First-principles data

Q: What does DFT (r2SCAN) give for tetragonal VMo<sub>9</sub> (P4/m, No. 83)?
A: The mean atomic volume is 15 Å³/atom.

Task: estimate the r²SCAN+U result for orthorhombic CeNb<sub>2</sub>O<sub>6</sub> (Pbcn, No. 60).
Answer: mean atomic volume 13 Å³/atom

Q: What does DFT (r2SCAN) give for orthorhombic Be<sub>2</sub>OF<sub>2</sub> (Cmc2<sub>1</sub>, No. 36)?
A: The mean atomic volume is 9 Å³/atom.

Task: estimate the DFT (r2SCAN) result for tetragonal Cs<sub>2</sub>ZrWN<sub>4</sub> (I-4, No. 82).
Answer: mean atomic volume 22 Å³/atom

Task: estimate the DFT (r2SCAN) result for orthorhombic Pb<sub>2</sub>La<sub>2</sub>O<sub>7</sub> (Cmc2<sub>1</sub>, No. 36).
Answer: mean atomic volume 15 Å³/atom

In the lab, HoIr (Pm-3m) shows a volume of 19.36 Å³/atom (diffraction).
Q: What does DFT (PBE) give for cubic HoIr (Pm-3m, No. 221)?
A: The mean atomic volume is 20 Å³/atom.

Q: What does DFT (r2SCAN) give for rhombohedral BaPrNi<sub>2</sub>O<sub>6</sub> (R-3, No. 148)?
A: The mean atomic volume is 12 Å³/atom.

Task: estimate the r²SCAN+rVV10 result for trigonal Si<sub>2</sub>B<sub>11</sub>O<sub>10</sub>S<sub>7</sub> (P-3, No. 147).
Answer: mean atomic volume 13 Å³/atom